Relaxed structures from a DFT study of C on O's site in Pb2ZrTiO6 (R3m)

They can include metastable forms and reference structures, such as a clean host or a free molecule. Learned potentials proposed many of the starting structures, and made any amorphous part.

A periodic cell (CO35Pb12Ti6Zr6, charge +1, atomic moments summing to 0.6 μB), relaxed in r2SCAN with forces of up to 0.40 eV/Å left:
60
Lattice="5.7339 -6.621 -4.7477 -2.867 8.2762 -4.7477 5.7339 6.621 4.7477" pbc="T T T"
O 2.973 0.082 -7.501
O 4.394 2.351 -7.466
O 1.614 2.506 -7.49
Ti 2.774 1.641 -6.226
O 7.498 5.965 -5.361
O 5.878 -1.695 -5.265
O 1.505 5.763 -5.304
O 4.372 0.815 -5.212
O 3.021 3.234 -5.189
O -1.225 5.728 -5.147
Pb 5.48 3.205 -4.973
O 4.45 5.753 -5.045
Zr 2.778 4.957 -3.967
Zr 5.778 -0.01 -3.948
Zr 8.555 5.015 -3.879
C 8.04 -0.703 -3.012
O 1.642 9.063 -2.925
O 3.001 -3.237 -2.813
O 5.889 1.67 -2.76
O 1.461 3.984 -2.768
O 4.389 4.029 -2.779
O 7.152 4.092 -2.788
O 4.351 8.997 -2.759
Pb 5.408 -3.293 -2.668
O 4.456 -0.939 -2.743
O 2.988 6.581 -2.679
Pb 2.573 1.676 -2.601
Pb 8.343 1.905 -2.616
Pb 5.43 6.726 -2.636
Pb -0.227 6.784 -2.578
Ti -0.092 3.301 -1.554
Ti 2.793 8.297 -1.581
Ti 2.803 -1.652 -1.507
Ti 5.645 3.355 -1.549
Ti 8.617 -1.767 -1.346
Pb 2.605 4.919 -0.638
O 1.415 7.558 -0.608
O 2.953 9.967 -0.562
O 3.011 -0.042 -0.494
O 4.438 2.405 -0.461
O 1.513 2.512 -0.496
O 7.257 2.514 -0.525
O 4.346 7.553 -0.498
Pb 5.446 0.14 -0.377
O 10.176 2.487 -0.391
O 5.79 4.918 -0.429
O 7.213 7.429 -0.388
O 8.828 -0.104 -0.327
Pb 5.481 9.969 -0.251
Pb 11.31 0.061 -0.112
Pb 8.353 4.979 -0.096
Zr 8.537 1.632 0.804
Zr 5.591 6.635 0.804
Zr 2.815 1.716 0.869
O 3.701 5.918 1.721
O 4.405 10.653 1.912
O 7.227 5.715 1.962
O 5.811 8.24 2.049
Pb 5.57 3.181 2.204
O 3.088 3.259 2.16

A periodic cell (CO35Pb12Ti6Zr6, charge +2, atomic moments summing to 1.3 μB), relaxed in r2SCAN with forces of up to 0.45 eV/Å left:
60
Lattice="5.7339 -6.621 -4.7477 -2.867 8.2762 -4.7477 5.7339 6.621 4.7477" pbc="T T T"
O 2.985 0.084 -7.499
O 4.366 2.35 -7.486
O 1.598 2.503 -7.511
Ti 2.767 1.67 -6.262
Ti 5.783 6.461 -6.034
O 1.489 5.777 -5.291
O 7.442 5.948 -5.333
O 5.885 -1.705 -5.227
O 4.36 0.846 -5.217
O 3.023 3.248 -5.206
O 4.478 5.741 -5.028
Pb 5.485 3.211 -4.944
Zr 5.683 0.011 -3.994
Zr 2.758 4.95 -3.984
Zr 8.567 5.011 -3.86
C 8.177 -0.658 -3.051
O 1.606 9.046 -2.87
O 4.378 4.017 -2.771
O 7.144 4.099 -2.785
O 4.33 9.017 -2.752
Pb 5.382 -3.277 -2.708
O 4.445 -0.931 -2.719
O 5.897 1.658 -2.746
O 1.47 4.004 -2.743
O 2.994 6.579 -2.682
Pb 2.588 1.675 -2.587
Pb 8.329 1.932 -2.618
Pb 5.427 6.689 -2.614
Pb -0.238 6.786 -2.646
Ti -0.097 3.298 -1.557
Ti 2.797 8.265 -1.557
Ti 2.791 -1.645 -1.516
Ti 5.635 3.343 -1.543
Pb 2.596 4.87 -0.698
O 2.996 -0.041 -0.477
O 1.516 2.503 -0.493
O 7.266 2.548 -0.516
O 1.483 7.495 -0.512
O 4.364 7.559 -0.501
O 2.96 9.965 -0.547
O 8.805 -0.102 -0.377
Pb 5.421 0.119 -0.368
O 4.444 2.403 -0.426
O 10.178 2.484 -0.384
O 5.795 4.925 -0.446
O 7.222 7.452 -0.4
O 4.481 12.368 -0.402
Pb 5.454 9.969 -0.301
Pb 11.338 0.101 -0.131
Pb 8.332 4.898 -0.135
Zr 8.529 1.605 0.799
Zr 5.678 6.67 0.769
Zr 2.813 1.726 0.887
O 3.752 5.938 1.701
O 8.725 3.375 1.935
O 4.404 10.672 1.932
O 7.228 5.72 1.962
O 5.823 8.255 2.059
Pb 5.588 3.13 2.19
O 3.068 3.297 2.162

A periodic cell (CO35Pb12Ti6Zr6, charge +2), relaxed in r2SCAN with forces of up to 0.18 eV/Å left:
60
Lattice="5.7339 -6.621 -4.7477 -2.867 8.2762 -4.7477 5.7339 6.621 4.7477" pbc="T T T"
O 2.99 0.077 -7.478
O 4.375 2.348 -7.507
O 1.599 2.492 -7.537
Ti 2.763 1.669 -6.276
Ti 5.79 6.476 -5.987
O 1.512 5.806 -5.293
O 7.517 5.951 -5.345
O 5.894 -1.707 -5.216
O 4.331 0.866 -5.211
O 3.012 3.269 -5.243
O 4.452 -4.129 -5.111
O -1.211 5.728 -5.121
Pb 5.467 3.261 -4.986
O 4.503 5.697 -4.939
Zr 5.66 0.027 -4.019
Zr 2.752 4.942 -3.995
Zr 8.572 5.035 -3.859
C 8.247 -0.805 -3
O 1.604 9.064 -2.874
O 4.354 3.936 -2.773
O 1.445 3.985 -2.761
O 7.14 4.065 -2.814
Pb 5.389 -3.278 -2.722
O 4.43 -0.933 -2.733
O 5.936 1.585 -2.687
O 2.98 6.565 -2.661
Pb -0.223 6.837 -2.687
O 4.345 9.003 -2.735
Pb 2.611 1.723 -2.572
Pb 8.334 1.974 -2.65
Pb 5.41 6.709 -2.612
Ti -0.092 3.3 -1.558
Ti 2.78 8.294 -1.56
Ti 2.795 -1.645 -1.52
Ti 5.631 3.333 -1.543
Pb 2.582 5.003 -0.722
O 1.441 7.521 -0.554
O 2.992 -0.045 -0.478
O 1.513 2.488 -0.508
O 7.289 2.588 -0.509
O 5.764 4.923 -0.454
O 4.324 7.542 -0.47
O 2.968 9.968 -0.546
O 8.754 -0.082 -0.394
Pb 5.417 0.106 -0.413
O 4.447 2.387 -0.434
O 7.203 7.473 -0.413
Pb 5.451 9.969 -0.314
Pb 8.335 4.884 -0.128
Zr 8.526 1.612 0.8
Zr 5.698 6.678 0.758
Zr 2.823 1.756 0.874
O 3.804 5.869 1.779
O 4.375 10.625 1.944
O 8.73 3.365 1.956
O 7.214 5.684 1.962
O 5.789 8.218 2.089
Pb 5.599 3.172 2.21
O 3.022 3.305 2.17
Pb 5.629 6.76 4.576

A periodic cell (CO35Pb12Ti6Zr6, charge +3, atomic moments summing to 0.7 μB), relaxed in r2SCAN with forces of up to 0.13 eV/Å left:
60
Lattice="5.7339 -6.621 -4.7477 -2.867 8.2762 -4.7477 5.7339 6.621 4.7477" pbc="T T T"
O 4.323 2.366 -7.602
O 3.012 0.076 -7.478
Ti 2.786 1.709 -6.338
Ti 5.763 6.427 -5.925
O 4.346 0.953 -5.259
O 2.996 3.311 -5.292
O 1.43 5.787 -5.272
O 7.363 5.851 -5.256
O 5.894 -1.74 -5.142
Pb 5.48 3.289 -4.907
O 4.449 5.705 -4.927
Zr 5.555 0.036 -4.064
Zr 2.716 4.942 -4.01
Zr 8.579 5.036 -3.801
O 4.344 3.885 -2.799
O 7.124 4.016 -2.807
Pb -0.188 6.918 -2.773
O 1.499 8.996 -2.792
O 7.302 9.109 -2.831
Pb 5.369 -3.315 -2.743
O 4.352 -0.928 -2.729
O 5.944 1.503 -2.671
Pb 8.285 1.918 -2.669
O 1.478 3.997 -2.691
O 4.278 9.026 -2.74
O 2.972 6.535 -2.633
Pb 5.389 6.698 -2.561
Pb 2.708 1.812 -2.514
Ti -0.099 3.301 -1.563
Ti 2.808 -1.627 -1.531
Ti 5.65 3.375 -1.509
Ti 2.762 8.301 -1.528
Pb 2.558 5.065 -0.74
O 8.584 -0.072 -0.509
O 1.478 2.4 -0.495
O 4.412 2.353 -0.458
O 7.248 2.601 -0.493
O 5.738 4.949 -0.511
O 4.366 7.531 -0.481
O 7.263 7.502 -0.465
O 2.953 9.92 -0.499
O 4.4 12.299 -0.491
O 2.917 -0.09 -0.447
Pb 5.425 0.146 -0.433
O 10.161 2.474 -0.387
O 1.513 7.406 -0.436
Pb 5.432 9.947 -0.309
Pb 0.065 0.262 -0.21
Pb 8.389 4.788 -0.12
Zr 5.845 6.747 0.724
Zr 8.516 1.549 0.774
Zr 2.866 1.838 0.924
C 2.874 5.855 1.704
O 4.096 5.835 1.832
O 8.683 3.347 1.906
O 7.184 5.635 1.935
O 4.395 10.652 1.953
O 2.864 3.412 2.147
O 5.81 8.267 2.054
Pb 5.815 3.272 2.324

A periodic cell (CO77Pb26Ti13Zr13, charge +2), relaxed in r2SCAN:
130
Lattice="11.4679 -3.3105 4.7477 8.6009 1.6552 -9.4954 2.867 8.2762 9.4954" pbc="T T T"
O 9.951 2.307 -7.654
Ti 8.539 1.631 -6.252
O 8.641 3.286 -5.363
O 10.095 0.852 -5.301
O 13.023 0.709 -5.213
O 7.258 0.787 -5.195
Pb 11.366 3.344 -4.819
Zr 8.547 4.944 -4.012
Zr 11.41 -0.004 -3.893
Zr 17.127 0.002 -3.943
O 12.97 -1.062 -2.89
O 15.704 -0.985 -2.89
O 18.674 -0.989 -2.862
O 7.123 4.03 -2.887
O 10.101 3.964 -2.871
O 11.587 1.642 -2.77
O 5.846 1.673 -2.757
O 17.318 1.658 -2.801
O 12.825 3.978 -2.831
Pb 11.181 6.772 -2.674
Pb 14.105 1.796 -2.552
Pb 8.364 1.685 -2.529
Ti 14.274 -1.63 -1.55
Ti 5.645 3.275 -1.532
Ti 11.379 3.329 -1.507
Ti 17.118 3.327 -1.525
Pb 8.309 5.07 -0.742
O 14.342 -0.051 -0.569
O 2.914 0.007 -0.571
O 7.252 2.504 -0.57
O 18.685 2.493 -0.583
O 10.087 7.5 -0.598
O 8.685 -0.049 -0.483
O 10.145 2.369 -0.454
O 12.975 2.531 -0.548
O 11.47 4.912 -0.509
O 17.213 4.919 -0.531
O 4.425 2.411 -0.433
O 15.893 2.388 -0.443
O 12.975 7.432 -0.408
Pb 5.507 0.031 -0.186
Pb 11.223 0.13 -0.17
Pb 17.064 0.051 -0.107
Pb 14.133 4.944 -0.121
Zr 11.444 6.669 0.726
Zr 14.275 1.619 0.827
Zr 17.113 6.643 0.841
Zr 2.783 1.638 0.852
Zr 8.516 1.777 0.895
C 8.304 5.701 1.698
O 18.712 5.638 1.826
O 9.595 5.835 1.768
O 4.348 0.662 1.907
O 7.123 0.702 1.903
O 10.1 0.738 1.94
O 15.822 0.667 1.919
O 12.826 0.765 1.906
O 3.033 3.339 1.947
O 14.426 3.329 1.93
O 20.192 3.278 1.934
O 12.871 5.619 1.919
O 15.707 5.656 1.904
O 11.594 -1.635 1.99
O 11.499 8.236 1.988
Pb 8.316 -1.466 2.105
O 8.662 3.363 2.097
Pb 16.931 3.467 2.066
Pb 14.113 -1.618 2.214
Pb 5.448 3.377 2.176
Pb 14.089 8.347 2.202
Pb 8.419 8.572 2.208
Pb 11.422 3.196 2.292
Ti 5.65 0.034 3.214
Ti 11.393 -0.027 3.209
Ti 14.216 4.979 3.21
Ti 20.002 5.033 3.171
Ti 8.62 4.828 3.535
O 18.703 4.084 4.131
O 7.238 -0.767 4.199
O 12.999 -0.761 4.197
O 5.756 1.587 4.247
O 11.597 1.622 4.206
O 17.35 1.59 4.227
O 4.335 4.088 4.237
O 10.301 4.179 4.188
O 15.814 4.156 4.218
O 14.353 6.58 4.184
O 20.095 6.594 4.172
O 10.169 -0.885 4.322
O 13.04 4.012 4.26
O 8.679 6.533 4.341
Pb 5.468 6.757 4.289
O 7.252 4.024 4.441
Pb 14.11 1.639 4.535
Pb 17.006 6.772 4.506
Pb 8.336 1.606 4.644
Pb 11.326 6.657 4.689
Zr 17.155 3.365 5.438
Zr 8.513 8.267 5.596
Zr 11.446 3.283 5.663
Zr 5.64 3.355 5.655
O 13.101 2.38 6.62
O 7.185 2.265 6.677
O 9.989 2.351 6.653
O 11.596 4.994 6.712
O 4.363 7.323 6.665
O 7.14 7.333 6.718
O 12.858 7.33 6.66
O 10.131 7.365 6.692
O 16.022 2.313 6.761
O 17.425 4.83 6.799
Pb 11.156 0.029 6.885
O 5.847 4.939 6.863
Pb 14.111 5.072 6.935
Pb 8.329 5.121 6.986
Ti 5.639 6.649 7.918
Ti 14.298 1.631 7.969
Ti 11.404 6.653 7.999
O 14.476 3.264 8.94
O 12.975 5.8 8.936
O 13.037 0.79 9.026
O 10.144 5.719 9.039
O 15.896 5.671 8.999
O 7.234 5.889 9
O 18.719 5.872 8.967
Pb 11.275 3.414 9.319
Zr 14.286 4.997 10.33
O 12.853 3.972 11.31
O 8.741 6.606 11.513
Pb 14.175 5.006 14.123

A periodic cell (CO77Pb26Ti13Zr13, charge +1, atomic moments summing to 0.6 μB), relaxed in r2SCAN:
130
Lattice="11.4679 -3.3105 4.7477 8.6009 1.6552 -9.4954 2.867 8.2762 9.4954" pbc="T T T"
O 9.974 2.319 -7.623
Ti 8.531 1.66 -6.237
O 10.051 0.825 -5.295
O 15.811 0.879 -5.302
O 8.659 3.295 -5.327
O 7.205 0.843 -5.224
O 12.958 0.768 -5.245
Pb 11.37 3.337 -4.794
Zr 8.553 4.974 -3.979
Zr 11.404 0.01 -3.885
Zr 17.119 0.006 -3.925
O 12.967 -0.97 -2.863
O 18.714 -0.897 -2.863
O 7.131 4.047 -2.877
O 10.123 4.05 -2.862
O 15.712 -0.917 -2.826
O 5.846 1.702 -2.766
O 11.547 1.701 -2.803
O 17.305 1.707 -2.849
O 12.841 4.008 -2.825
Pb 11.187 6.749 -2.598
Pb 8.361 1.648 -2.515
Pb 14.143 1.791 -2.503
Ti 14.259 -1.614 -1.515
Ti 5.635 3.279 -1.535
Ti 11.382 3.33 -1.502
Ti 17.119 3.35 -1.523
O 18.643 2.45 -0.583
Pb 8.303 4.976 -0.637
O 10.054 7.503 -0.592
O 2.899 -0.009 -0.536
O 8.67 -0.025 -0.494
O 14.327 -0.035 -0.536
O 4.382 2.437 -0.472
O 10.121 2.413 -0.478
O 15.838 2.4 -0.519
O 7.24 2.547 -0.543
O 12.945 2.52 -0.542
O 11.477 4.934 -0.495
O 17.228 4.931 -0.526
O 12.891 7.447 -0.426
Pb 5.518 0.01 -0.126
Pb 11.269 0.1 -0.133
Pb 17.097 0.095 -0.095
Pb 14.088 4.975 -0.06
Zr 11.323 6.632 0.804
Zr 14.28 1.649 0.855
Zr 2.783 1.663 0.865
Zr 8.526 1.736 0.899
Zr 17.096 6.636 0.852
C 8.024 5.893 1.693
O 9.436 5.923 1.713
O 18.746 5.744 1.808
O 4.374 0.735 1.898
O 7.133 0.713 1.914
O 12.856 0.748 1.916
O 15.844 0.713 1.896
O 10.145 0.75 1.896
O 20.16 3.327 1.921
O 3.005 3.375 1.937
O 14.405 3.369 1.928
O 12.864 5.688 1.945
O 15.703 5.688 1.933
O 11.467 8.287 1.949
O 11.586 -1.606 1.956
O 8.767 3.291 2.126
Pb 14.1 -1.603 2.228
Pb 8.306 -1.509 2.152
Pb 5.465 3.364 2.227
Pb 16.989 3.445 2.204
Pb 14.054 8.317 2.224
Pb 8.41 8.533 2.239
Pb 11.317 3.169 2.278
Ti 5.629 0.019 3.236
Ti 11.401 -0.022 3.232
Ti 14.247 4.972 3.247
Ti 20.001 5.042 3.177
Ti 8.581 4.89 3.421
O 18.623 4.158 4.049
O 12.953 -0.797 4.204
O 5.768 1.612 4.236
O 11.556 1.645 4.198
O 17.312 1.625 4.174
O 4.324 4.104 4.229
O 15.842 4.125 4.23
O 10.29 4.248 4.165
O 14.371 6.576 4.226
O 20.087 6.605 4.195
O 10.115 -0.845 4.275
O 13.06 4.038 4.298
O 7.207 4.094 4.336
O 8.731 6.535 4.383
Pb 5.48 6.733 4.51
Pb 8.35 1.6 4.616
Pb 14.207 1.734 4.615
Pb 17.009 6.635 4.628
Pb 11.304 6.625 4.699
Pb 22.802 6.632 4.679
Zr 17.268 3.336 5.55
Zr 11.43 3.308 5.635
Zr 5.652 3.352 5.648
Zr 8.506 8.275 5.61
O 7.221 2.342 6.648
O 13.099 2.443 6.627
O 4.39 7.366 6.649
O 15.979 2.332 6.727
O 10.015 2.374 6.677
O 11.566 5.035 6.679
O 17.334 4.999 6.671
O 7.144 7.34 6.735
O 12.878 7.345 6.696
O 10.156 7.434 6.68
O 5.81 4.997 6.787
Pb 11.16 0.047 6.906
Pb 14.126 5.069 6.948
Pb 8.322 5.127 6.983
Ti 14.286 1.657 7.978
Ti 5.613 6.635 7.987
Ti 11.398 6.66 7.999
O 12.993 0.83 8.998
O 14.477 3.273 8.967
O 15.853 5.703 8.991
O 7.169 5.845 8.997
O 10.083 5.762 8.985
O 12.925 5.777 8.953
O 18.643 5.797 8.973
Pb 11.286 3.428 9.333
Zr 14.267 5 10.339
O 12.861 3.987 11.342
O 8.702 6.669 11.442

A periodic cell (CO77Pb26Ti13Zr13, charge +3, atomic moments summing to 0.7 μB), relaxed in r2SCAN:
130
Lattice="11.4679 -3.3105 4.7477 8.6009 1.6552 -9.4954 2.867 8.2762 9.4954" pbc="T T T"
O 9.913 2.397 -7.65
Ti 8.53 1.63 -6.275
O 8.548 3.303 -5.368
O 12.977 0.735 -5.263
O 10.069 0.879 -5.321
O 15.795 0.899 -5.301
O 7.24 0.778 -5.246
Pb 11.386 3.364 -4.801
Zr 11.409 0.039 -3.895
Zr 17.12 0.03 -3.946
O 12.946 -1.025 -2.911
O 15.663 -0.954 -2.918
O 18.638 -0.958 -2.884
O 10.074 4.016 -2.885
O 5.832 1.735 -2.845
O 11.544 1.69 -2.796
O 17.292 1.697 -2.83
O 12.803 4.014 -2.849
O 7.137 4.107 -2.813
Pb 11.16 6.748 -2.675
Pb 8.384 1.661 -2.514
Pb 14.132 1.861 -2.533
Ti 14.243 -1.584 -1.558
Ti 5.632 3.304 -1.536
Ti 11.375 3.362 -1.497
Ti 17.117 3.355 -1.523
Pb 8.292 5.04 -0.838
O 14.306 -0.022 -0.572
O 2.893 0.063 -0.607
O 7.206 2.476 -0.59
O 18.624 2.526 -0.558
O 12.929 2.562 -0.556
O 11.415 4.987 -0.574
O 10.087 7.56 -0.605
O 8.646 -0.02 -0.507
O 4.395 2.435 -0.478
O 10.095 2.427 -0.471
O 15.805 2.461 -0.502
O 17.142 4.954 -0.549
O 13 7.506 -0.486
Pb 5.559 0.1 -0.173
Pb 17.063 -0.016 -0.086
Pb 11.241 0.155 -0.139
Pb 14.251 4.935 -0.123
Zr 20.003 1.643 0.704
Zr 11.563 6.732 0.653
Zr 2.762 1.647 0.838
Zr 14.282 1.643 0.826
Zr 8.513 1.832 0.898
C 8.559 5.873 1.64
O 18.658 5.591 1.823
O 9.781 5.869 1.769
O 11.572 -1.562 1.932
O 4.337 0.711 1.887
O 7.101 0.736 1.886
O 15.822 0.727 1.913
O 10.052 0.77 1.922
O 12.754 0.887 1.884
O 2.997 3.402 1.868
O 14.361 3.39 1.868
O 12.898 5.69 1.86
O 15.692 5.689 1.864
O 11.512 8.315 1.912
O 20.194 3.261 1.975
O 8.557 3.467 2.042
Pb 16.979 3.559 2.024
Pb 8.347 -1.394 2.119
Pb 5.413 3.405 2.146
Pb 14.129 -1.671 2.213
Pb 14.155 8.378 2.239
Pb 11.534 3.189 2.28
Ti 11.377 -0.002 3.202
Ti 5.65 0.094 3.212
Ti 14.191 5.027 3.186
Ti 19.997 5.039 3.19
Ti 8.583 4.791 3.528
O 14.292 6.629 4.143
O 12.977 -0.719 4.158
O 5.711 1.617 4.245
O 11.557 1.648 4.204
O 4.264 4.08 4.221
O 12.929 4.086 4.177
O 18.684 4.061 4.158
O 10.151 4.151 4.244
O 15.734 4.19 4.182
O 20.032 6.609 4.164
O 10.112 -0.849 4.274
O 17.341 1.583 4.298
O 8.604 6.546 4.25
Pb 5.468 6.801 4.259
O 7.161 4.086 4.361
Pb 17.051 6.869 4.491
Pb 14.097 1.58 4.556
Pb 8.389 1.618 4.698
Pb 11.37 6.664 4.693
Zr 17.057 3.415 5.391
Zr 8.524 8.265 5.548
Zr 5.616 3.394 5.643
Zr 11.442 3.298 5.664
O 7.172 2.322 6.636
O 13.089 2.427 6.596
O 4.371 7.416 6.638
O 12.829 7.359 6.624
O 9.973 2.382 6.657
O 11.581 5.025 6.682
O 7.128 7.396 6.678
O 10.104 7.376 6.67
O 15.998 2.357 6.774
O 17.408 4.844 6.781
O 5.837 5.003 6.806
Pb 11.172 0.014 6.916
Pb 14.115 5.109 6.94
Pb 19.826 5.289 6.916
Pb 8.349 5.131 6.989
Ti 5.675 6.697 7.866
Ti 14.277 1.671 7.965
Ti 11.403 6.675 7.994
O 14.431 3.288 8.941
O 12.963 5.826 8.915
O 18.705 5.92 8.936
O 12.966 0.825 8.973
O 10.146 5.715 9.027
O 15.865 5.698 8.96
O 7.246 5.933 8.959
Pb 11.305 3.457 9.334
Zr 8.521 5.05 10.321
Zr 14.273 5.019 10.333
O 12.801 4.018 11.295
O 8.716 6.647 11.495
Pb 14.169 4.995 14.138

A periodic cell (CO35Pb12Ti6Zr6, charge +3, net moment 1 μB), relaxed in HSE06 with forces of up to 0.20 eV/Å left:
60
Lattice="5.7339 -6.621 -4.7477 -2.867 8.2762 -4.7477 5.7339 6.621 4.7477" pbc="T T T"
O 4.333 2.375 -7.619
O 3.014 0.096 -7.506
Ti 2.776 1.717 -6.333
Ti 5.762 6.414 -5.904
O 4.338 0.94 -5.279
O 2.986 3.295 -5.292
O 1.417 5.764 -5.29
O 5.891 -1.738 -5.165
O 7.338 5.801 -5.234
O 4.425 5.694 -4.971
Pb 5.471 3.295 -4.855
Zr 5.532 0.03 -4.072
Zr 2.714 4.944 -4.012
Zr 8.58 5.045 -3.78
O 4.343 -0.956 -2.767
O 4.364 3.909 -2.794
O 7.146 4.006 -2.796
Pb -0.193 6.95 -2.755
O 1.513 9.004 -2.814
O 4.273 9.014 -2.764
O 7.317 9.116 -2.842
Pb 5.344 -3.302 -2.708
O 5.934 1.505 -2.719
O 1.489 4.003 -2.697
O 2.961 6.533 -2.656
Pb 8.246 1.919 -2.636
Pb 5.361 6.71 -2.559
Pb 2.694 1.825 -2.481
Pb 2.953 11.532 -2.38
Ti -0.107 3.303 -1.554
Ti 2.808 -1.616 -1.521
Ti 5.643 3.396 -1.486
Ti 2.762 8.308 -1.518
Pb 2.533 5.092 -0.754
O 2.934 -0.102 -0.472
O 8.606 -0.105 -0.479
O 1.481 2.401 -0.5
O 4.412 2.359 -0.465
O 7.234 2.561 -0.503
O 5.748 4.937 -0.514
O 1.51 7.404 -0.474
O 4.368 7.51 -0.507
O 7.257 7.501 -0.498
O 2.963 9.906 -0.506
O 4.394 12.308 -0.51
Pb 5.425 0.173 -0.382
O 10.164 2.471 -0.418
Pb 0.067 0.264 -0.16
Pb 5.428 9.956 -0.245
Pb 8.39 4.771 -0.077
Zr 5.865 6.761 0.721
Zr 8.514 1.534 0.778
Zr 2.865 1.868 0.939
C 2.928 5.854 1.728
O 4.132 5.829 1.85
O 8.678 3.334 1.887
O 7.205 5.648 1.912
O 4.411 10.657 1.941
O 5.828 8.29 2.01
O 2.884 3.418 2.144

A periodic cell (CO35Pb12Ti6Zr6, charge +2), relaxed in HSE06 with forces of up to 0.22 eV/Å left:
60
Lattice="5.7339 -6.621 -4.7477 -2.867 8.2762 -4.7477 5.7339 6.621 4.7477" pbc="T T T"
O 3.002 0.084 -7.496
O 4.369 2.35 -7.545
O 1.613 2.48 -7.546
Ti 2.755 1.684 -6.277
Ti 5.792 6.493 -5.966
O 1.489 5.771 -5.301
O 7.472 5.874 -5.303
O 5.899 -1.716 -5.219
O 4.341 0.869 -5.242
O 3.009 3.253 -5.239
O 4.472 5.689 -4.998
Pb 5.438 3.298 -4.94
Zr 5.631 0.039 -4.037
Zr 2.748 4.954 -3.991
Zr 8.574 5.028 -3.826
C 8.349 -0.817 -2.991
O 1.608 9.062 -2.875
O 4.443 -0.951 -2.763
O 1.465 3.982 -2.761
O 4.395 3.959 -2.789
O 7.174 4.042 -2.79
Pb 5.366 -3.23 -2.683
O 5.94 1.586 -2.736
O 2.979 6.579 -2.701
Pb -0.253 6.872 -2.693
O 4.345 8.995 -2.74
Pb 8.281 1.952 -2.629
Pb 5.379 6.731 -2.596
Pb 2.591 1.761 -2.533
Ti 2.773 8.3 -1.557
Ti 2.776 -1.638 -1.512
Ti -0.104 3.304 -1.542
Ti 5.617 3.363 -1.524
Pb 2.545 5.083 -0.711
O 1.475 7.472 -0.577
O 2.999 -0.067 -0.483
O 4.438 2.383 -0.467
O 1.503 2.461 -0.512
O 7.273 2.545 -0.506
O 5.78 4.909 -0.462
O 4.333 7.493 -0.498
O 2.976 9.937 -0.538
O 8.747 -0.096 -0.367
Pb 5.395 0.133 -0.391
O 10.183 2.472 -0.407
O 7.216 7.466 -0.447
O 4.501 12.349 -0.418
Pb 5.439 9.978 -0.247
Pb 11.363 0.16 -0.123
Pb 8.326 4.856 -0.1
Zr 5.734 6.7 0.747
Zr 8.518 1.609 0.815
Zr 2.824 1.793 0.89
O 3.885 5.841 1.827
O 8.736 3.368 1.928
O 7.239 5.688 1.938
O 4.416 10.639 1.928
O 5.815 8.247 2.031
O 3.021 3.314 2.158
Pb 5.579 3.176 2.274

A periodic cell (CO35Pb12Ti6Zr6, charge +1, net moment 1 μB), relaxed in HSE06 with forces of up to 0.11 eV/Å left:
60
Lattice="5.7339 -6.621 -4.7477 -2.867 8.2762 -4.7477 5.7339 6.621 4.7477" pbc="T T T"
O 2.98 0.085 -7.515
O 4.4 2.347 -7.491
O 1.62 2.498 -7.508
Ti 2.764 1.654 -6.223
O 5.892 -1.694 -5.282
O 1.498 5.758 -5.305
O 7.472 5.926 -5.336
O 4.373 0.82 -5.233
O 3.018 3.231 -5.207
O -1.232 5.743 -5.173
O 4.439 5.742 -5.081
Pb 5.467 3.233 -4.933
Zr 5.748 0.011 -3.963
Zr 2.778 4.958 -3.957
Zr 8.547 5.007 -3.855
C 8.072 -0.719 -3.003
O 1.642 9.063 -2.932
O 3.017 -3.24 -2.819
O 4.477 -0.951 -2.769
O 5.897 1.673 -2.788
O 1.467 3.984 -2.782
O 4.402 4.027 -2.797
O 7.166 4.073 -2.787
O 4.359 8.994 -2.766
O 2.994 6.592 -2.711
Pb 5.399 -3.266 -2.627
Pb 2.557 1.694 -2.561
Pb 8.318 1.881 -2.582
Pb 5.409 6.735 -2.618
Pb -0.246 6.806 -2.579
Ti 2.793 8.293 -1.576
Ti 2.794 -1.653 -1.493
Ti -0.1 3.307 -1.542
Ti 5.63 3.364 -1.536
Ti 8.611 -1.755 -1.329
Pb 2.576 4.929 -0.607
O 1.441 7.543 -0.626
O 2.965 9.956 -0.568
O 3.017 -0.052 -0.514
O 4.439 2.406 -0.485
O 1.52 2.516 -0.509
O 7.249 2.499 -0.522
O 5.793 4.92 -0.453
O 4.347 7.53 -0.519
O 10.181 2.489 -0.42
O 7.219 7.437 -0.415
O 8.828 -0.108 -0.321
Pb 5.446 0.146 -0.336
Pb 5.48 9.982 -0.2
Pb 11.298 0.046 -0.066
Pb 8.351 4.961 -0.063
Zr 8.535 1.629 0.814
Zr 5.611 6.647 0.791
Zr 2.816 1.726 0.878
O 3.732 5.904 1.745
O 7.242 5.721 1.936
O 4.415 10.661 1.906
O 5.818 8.25 2.014
O 3.094 3.255 2.142
Pb 5.552 3.18 2.249
